crystal	space group	system	functional	remark	E_f [eV/atom]	expt.
SrSi₆	Cmcm, orthorhombic	-	LDA	-	-0.16	-
Nb₃As₃I₂Br	Cm, monoclinic	-	MACE-MPA-0 (machine-learned potential)	-	-0.33	-
Bi₂Sb₄Se₃Te₆	C2/m, monoclinic	2D sheet, 1 monolayer	PBE+D3(BJ)	-	-0.14	-
In₃As₂P	Cmc2₁, orthorhombic	-	PBEsol	-	-0.19	-
TaTi₂Se₆	C2/m, monoclinic	-	rev-vdW-DF2	doubtful: it includes the strain energy of another functional's geometry	-1.05	-
ZrTa₂	I4/mmm, tetragonal	-	WC	doubtful: it includes the strain energy of another functional's geometry	0.09	-
NiCuAg	Cmcm, orthorhombic	-	PBEsol	-	0.15	-
Ru₂P	Fm3̄m, cubic	-	r2SCAN	-	-0.36	-
ordered MgSn₀.₅Si₀.₅N₂	I4̄, tetragonal	-	PET-MAD-S 1.6 (machine-learned potential)	-	-0.91	-
rock-salt PbTe	Fm-3m	-	LDA	doubtful: it includes the strain energy of another functional's geometry	-0.33	formation enthalpy = -70.6 kJ/mol (at 298 K)
cubic TaC	-	-	PBE	-	-0.65	formation enthalpy = -140 kJ/mol (NaCl-type)
SnSi₅Ge₆	Pm, monoclinic	-	LAK	doubtful: it includes the strain energy of another functional's geometry	0.09	-